tetragonal Cu2BeSiS4 (#121)
functional: r²SCAN
V/N: 16.6 A^3/atom

Zn2Sn2As3P (C2)
functional: r2SCAN+rVV10
V/N: 24.3 A^3/atom

hexagonal strontium oxide (#194)
functional: r2SCANh
V/N: 20.2 A^3/atom
expt.: SrO (Fm-3m): volume = 17.19 Å³/atom (298 K, diffraction)

orthorhombic TiV2C (#63)
functional: PBEsol
V/N: 11.2 A^3/atom